DFT results

With RPBE, we obtain for the (001) surface of face-centered cubic Al (12.1 Å thick film) a work function φ of 4.17 eV. Experimentally, the (001) surface of Al (Fm-3m) has a work function of 4.41 eV (fcc, (001) face).

With GGA-PBEsol, we obtain for the (11-20) surface of hexagonal CoMn (P-6m2) (8.5 Å thick film) (remark: doubtful) a work function φ of 4.49 eV.

With GGA-PBEsol, we obtain for the (11-20) surface of rhombohedral FeLiO2 (R-3m) (5.6 Å thick film) a work function φ of 4.39 eV.

With GGA-PBE, we obtain for the (010) surface of TaNbP2 (Cm) (5.0 Å film) a work function φ of 4.60 eV.

With r²SCAN, we obtain for a sheet of TaAsBr (remark: doubtful) a work function φ of 4.04 eV.

With GGA-PBE, we obtain for the (11-20) surface of trigonal BaSi2 (P-3m1) (6.1 Å film) a work function φ of 3.13 eV.

Calculations on the (010) surface of C54-TiSi2 (10.3 Å thick film) with DFT-LDA yield a work function φ of 4.84 eV. In the lab, TiSi2 (Fddd) shows a work function of 4 eV.

With WC, we obtain for the (110) surface of tetragonal WP (I41md) (5.7 Å thick film) a work function φ of 4.71 eV.

With PBE+D3(BJ), we obtain for a two-dimensional (2D) nanosheet of rhombohedral In3Te4 (R-3m) (2L) a work function φ of 4.96 eV.

Calculations on the (100) surface of ThCr2Si2-type Ir2CeSi2 (6.1 Å thick film) with GGA-PBEsol yield a work function φ of 4.26 eV.

With GGA-PBEsol, we obtain for the (110) surface of CoCuAl (I4mm) (6.0 Å film) a work function φ of 4.81 eV.

With PBE+D3, we obtain for the (110) surface of tetragonal Cd2SSe (P4/mmm) (8.3 Å thick film) (remark: doubtful) a work function φ of 5.09 eV.

Calculations on the (001) surface of monoclinic Co3Se4 (C2/m) (10.6 Å thick film) with DFT-LDA (remark: doubtful) yield a work function φ of 5.06 eV.

With PBEsol+D3(BJ), we obtain for a two-dimensional (2D) nanosheet of monoclinic Sn2SSe2Te (Pm) (2L) (remark: doubtful) a work function φ of 5.33 eV.

Calculations on the (11-20) surface of rhombohedral Sn2SeTe (R-3m) (10.8 Å thick film) with GGA-PBEsol (remark: doubtful) yield a work function φ of 4.36 eV.

Calculations on a two-dimensional (2D) nanosheet of monoclinic MnPS3 (C2/m) (thickness 1 layer) with rev-vdW-DF2 (remark: not the ground state) yield a work function φ of 5.42 eV. Measurements on MnPS3 (layered MPS3 structure, C2/m) find a work function of 5.45 eV (few layers, 13 layers, (001) face, ARPES secondary electron cutoff).

With GGA-PBEsol, we obtain for a slab model of the (100) surface of AgThPO (approximately 8 Å thick, indexed in the ordered unit cell, with Sn on the outermost Th sites) a work function φ of 4.85 eV.

With GGA-PBE, we obtain for the (001) surface of cubic CuSe2 (Pa-3) (9.0 Å thick film) a work function φ of 5.08 eV.

With PBE+D3(BJ), we obtain for a (010) film of Ga (about 12 Å thick) a work function φ of 4.35 eV.

Calculations on the (001) surface of rutile MoO2 (8.0 Å thick film) with GGA-PBE yield a work function φ of 4.03 eV. In experiments on MoO2 (monoclinic distorted rutile, P21/c), the work function is 5.15 eV (VLEED).

Calculations on a slab model of the (001) surface of Ni2V (thickness of about 8 Å, with substitution of the outermost Ni by Ag) with r²SCAN yield a work function φ of 4.36 eV.

With GGA-PBE, we obtain for the (110) surface of tetragonal Hf2CN (P4/mmm) (6.8 Å thick film) a work function φ of 2.66 eV.

With r²SCAN, we obtain for the (11-20) surface of trigonal CuAgCo (P3m1) (4.0 Å thick film) (remark: not the ground state) a work function φ of 4.30 eV.

With optB86b-vdW, we obtain for a slab model of the (0001) surface of TaSi2 (with a thickness of about 9 Å) a work function φ of 4.35 eV.